compound & symmetry & case & functional & remark & volume [Å³/atom] & lab value \\
\hline
Ni3Si & Pm-3m & -1.6% uniaxial strain along [111] & GGA-PBEsol & - & 10 & - \\
Li$_2$AgAl & F$\bar{4}$3m & - & GGA-PBEsol & - & 15 & volume = 16.00 Å³/atom (diffraction) \\
Hf3ZrN4 & Pm-3m & - & r²SCAN & - & 12 & - \\
zinc-blende BP & F-43m & - & r²SCAN+D3(BJ) & - & 12 & volume = 11.68 Å³/atom (diffraction) \\
alpha-GeTe & R3m & at 3 GPa & MACE-MPA-0 (machine-learned potential) & doubtful & 26 & GeTe (Fm-3m) at ambient pressure: volume = 26.81 Å³/atom (diffraction) \\
cubic antiperovskite MgCNi$_3$ & - & at 6 GPa & PET-OMAD-S (machine-learned potential) & - & 10 & - \\
MgCdZnTe$_3$ & P3m1 & - & PET-OMAD-S (machine-learned potential) & - & 32 & - \\
Al & I4$_1$/amd & - & CHGNet 0.3.0 (machine-learned potential) & - & 19 & Al (Fm-3m): volume = 16.60 Å³/atom (diffraction) \\
zinc-blende InP & F-43m & - & GGA-PBE & - & 26 & volume = 25.03 Å³/atom (diffraction) \\
LiAsF$_6$ & R$\bar{3}$ & - & GGA-PBE & - & 13 & - \\
WSiN$_2$ & P3m1 & - & r²SCAN+SOC & - & 10 & - \\
cubic BAs & F-43m & at 12 GPa & GGA-PBE & - & 13 & BAs (F-43m) at ambient pressure: volume = 13.63 Å³/atom (diffraction) \\
HgInO$_2$ & P6$_3$/mmc & - & PET-MAD-S 1.6 (machine-learned potential) & - & 16 & - \\
D022 TiAl3 & I4/mmm & - & GGA-PBE & - & 16 & - \\
Pd$_2$AuCuSn & P3m1 & - & GGA-PBEsol & - & 17 & - \\
half-Heusler LuPdSb & F-43m & - & PET-OMat-S (machine-learned potential) & - & 23 & - \\
CsI & Fm$\bar{3}$m & - & GGA-PBEsol & - & 56 & CsI (Pm-3m): volume = 47.62 Å³/atom (diffraction) \\
rock-salt TiC & - & -1.6% biaxial strain in the (001) plane & PET-OMat-S (machine-learned potential) & - & 10 & unstrained TiC (Fm-3m): volume = 10.13 Å³/atom (diffraction) \\
bcc Sn & Im-3m & - & GGA-PBE & - & 27 & Sn (I41/amd): volume = 27.06 Å³/atom (298 K, diffraction) \\
LaYO$_3$ & P3m1 & at 3 GPa & GGA-PBE & - & 15 & - \\
NaNCO & R3m & at 2.5 GPa & PET-MAD-S 1.6 (machine-learned potential) & - & 13 & NaNCO (R3m) at ambient pressure: volume = 13.93 Å³/atom (diffraction) \\
cubic GaAs & - & -1.5% biaxial strain in the (111) plane & GGA-PBE & - & 23 & unstrained GaAs (F-43m): volume = 22.59 Å³/atom (diffraction) \\
NiSi$_3$P$_4$ & I$\bar{4}$2m & -1.5% biaxial strain in the (001) plane & GGA-PBEsol & - & 17 & unstrained NiSi3P4 (I-42m): volume = 17.22 Å³/atom (diffraction) \\
Na3LiH4 & Pm-3m & - & MS2 & - & 12 & - \\